Calculated properties

tetragonal Sr2YFe3O8 (P4/mmm, tetragonal); PBE+U; lattice constant a: 3.891 Å; lattice constant c: 11.88 Å [experiment: a = 3.875, c = 11.675 Å (diffraction)]
LuFe6Ge3Si3 (P-6m2), +1.6% uniaxial strain along [0001]; DFT (PBEsol); lattice constant a: 4.920 Å; lattice constant c: 7.930 Å; density: 8.112 g/cm³; mean distance to the nearest neighbour: 2.452 Å; shortest distance from Lu to its first shell of neighbours: 2.733 Å; longest distance from Lu to its first shell of neighbours: 3.141 Å
trigonal WReS4 (P-3m1, trigonal); PBE+D3(BJ); lattice constant a: 3.154 Å; lattice constant c: 23.94 Å; density: 8.024 g/cm³; mean distance to the nearest neighbour: 2.398 Å
hexagonal Zr2Mo2C3Si (P63mc, hexagonal), -2% uniaxial strain along [0001]; r2SCAN meta-GGA; lattice constant a: 3.225 Å; lattice constant c: 22.69 Å; density: 7.124 g/cm³; mean distance to the nearest neighbour: 2.259 Å; shortest distance from Si to its first shell of neighbours: 2.557 Å; longest distance from Si to its first shell of neighbours: 2.787 Å
orthorhombic ZrTaSiGe (Pmm2, orthorhombic), at 4 GPa; DFT (PBE); lattice constant a: 3.736 Å; lattice constant b: 7.644 Å; lattice constant c: 4.775 Å; density: 9.081 g/cm³; mean distance to the nearest neighbour: 2.657 Å; shortest distance from Si to its first shell of neighbours: 2.630 Å
orthorhombic GaNbZr2H6 (Amm2, orthorhombic), at 1.5 GPa; rVV10; lattice constant a: 5.985 Å; lattice constant b: 3.199 Å; lattice constant c: 11.06 Å; density: 5.510 g/cm³; mean distance to the nearest neighbour: 1.999 Å; mean distance from the Ga site to its 6 nearest neighbours: 2.185 Å
hexagonal La2O3; r2SCAN meta-GGA; lattice constant a: 3.931 Å; lattice constant c: 6.120 Å; density: 6.606 g/cm³; mean distance to the nearest neighbour: 2.435 Å; shortest distance from La to its first shell of neighbours: 2.363 Å; longest distance from La to its first shell of neighbours: 2.724 Å [experiment: a = 3.93, c = 6.139 Å (powder X-ray diffraction), density = 6.51 g/cm³ (theoretical full density)]
TaW3Se8 (Pmm2), +1.5% biaxial strain in the (010) plane; PBE+D3(BJ); lattice constant a: 3.367 Å; lattice constant b: 12.61 Å; lattice constant c: 5.838 Å; density: 9.138 g/cm³; mean distance to the nearest neighbour: 2.554 Å; shortest distance from Se to its first shell of neighbours: 2.550 Å
In2O3 (Pbca), +3% biaxial strain in the (001) plane; DFT (PBE); lattice constant a: 5.756 Å; lattice constant b: 5.952 Å; lattice constant c: 15.72 Å; density: 6.849 g/cm³; mean distance to the nearest neighbour: 2.164 Å; shortest distance from O to its first shell of neighbours: 2.160 Å [experiment: unstrained In2O3 (cubic bixbyite, Ia-3): density = 7.1 g/cm³]
monoclinic Au3In2Sn (C2/m, monoclinic); DFT (PBEsol); lattice constant a: 8.227 Å; lattice constant b: 5.350 Å; density: 12.45 g/cm³; mean distance to the nearest neighbour: 2.734 Å; β of the conventional cell: 112.4 °
rhombohedral LaY3O6 (R3, rhombohedral), -1% biaxial strain in the (0001) plane; DFT (PBEsol); lattice constant a: 5.799 Å; lattice constant c: 15.19 Å; density: 5.648 g/cm³; mean distance to the nearest neighbour: 2.226 Å; shortest distance from O to its first shell of neighbours: 2.205 Å; longest distance from O to its first shell of neighbours: 2.535 Å
hexagonal NbW4MoC6 (P-6m2, hexagonal), -2% biaxial strain in the (0001) plane; DFT (PBEsol); lattice constant a: 2.859 Å; lattice constant c: 17.14 Å; density: 13.64 g/cm³; mean distance to the nearest neighbour: 2.168 Å; shortest distance from W to its first shell of neighbours: 2.146 Å; longest distance from W to its first shell of neighbours: 2.192 Å
orthorhombic K3Ca2SbO6 (Fddd, orthorhombic); DFT (PBEsol); lattice constant a: 7.193 Å; lattice constant b: 9.823 Å; lattice constant c: 20.09 Å; density: 3.886 g/cm³; mean distance to the nearest neighbour: 2.244 Å; shortest distance from Ca to its first shell of neighbours: 2.367 Å
SbNbF8 (Cmmm); PBE+D3(BJ); lattice constant a: 5.835 Å; lattice constant b: 7.813 Å; lattice constant c: 6.379 Å; density: 4.187 g/cm³; mean distance to the nearest neighbour: 1.954 Å
orthorhombic Rb2SrSnIBr5 (Pmmm, orthorhombic), at 2 GPa; DFT (PBEsol); lattice constant a: 5.644 Å; lattice constant b: 5.924 Å; lattice constant c: 11.33 Å; density: 3.962 g/cm³; mean distance to the nearest neighbour: 3.054 Å; shortest distance from Rb to its first shell of neighbours: 3.890 Å
NiAs-type MoN (P63/mmc, hexagonal); DFT (PBE); lattice constant a: 2.858 Å; lattice constant c: 5.689 Å; density: 9.074 g/cm³; mean distance to the nearest neighbour: 2.178 Å; shortest distance from N to its first shell of neighbours: 2.178 Å; longest distance from N to its first shell of neighbours: 2.178 Å [experiment: MoN (phase not stated): density = 9180 kg/m³]